{"compound": "tetragonal Co2SrGeP", "space_group": "I4mm", "method": "r2SCAN", "heat of formation [eV/atom]": -0.61}
{"compound": "tetragonal Pt5SiAs", "space_group": "P4/mmm", "system": "constrained to the Ni5SiAs lattice", "method": "r2SCAN", "lowest optical phonon frequency at Γ (imaginary shown as negative) [cm^-1]": 107.2}
{"compound": "rhombohedral ordered CaS0.5Te0.5", "space_group": "R3m", "method": "r2SCAN", "heat of formation [eV/atom]": -1.84}
{"compound": "rhombohedral NiBaSi2", "space_group": "R3m", "method": "PBEsol", "bulk modulus B0 [GPa]": 80}
{"compound": "tetragonal TaLiNaCsS4", "space_group": "I-4", "system": "at a pressure of 2 GPa", "method": "r2SCAN", "change in cell volume [%]": -6.771}
{"compound": "monoclinic Ga3Al3InP4Sb3", "space_group": "Cm", "system": "+3% equibiaxial strain in (001)", "method": "HSE06", "distance from gallium to the furthest atom in its first coordination sphere [angstrom]": 2.716, "lattice strain Δd/d0 of the (001) planes [%]": -2.188}
{"compound": "beta-WB", "system": "uniaxial [010] strain of +2.4%", "method": "r2SCAN", "a-axis lattice constant [angstrom]": 3.139, "unit-cell edge length b [angstrom]": 8.661, "unit cell dimension c [angstrom]": 3.068, "crystal density [g cm⁻³]": 15.50, "average nearest-neighbor distance [angstrom]": 2.083, "minimum first-shell coordination distance d_min of B [angstrom]": 1.852, "expt.": "WB (oC8, Cmcm): a = 3.19 Å (on the paper's own axes); unstrained WB (β, Cmcm): density 16 g/cm³"}
{"compound": "triclinic V2Ca2O7", "space_group": "P-1", "system": "-1% equibiaxial strain in (001)", "method": "HSEsol", "calculated band gap [eV]": 4.56, "expt.": "unstrained V2Ca2O7 (P-1): band gap 2.67 eV (powder, UV-visible absorption edge)"}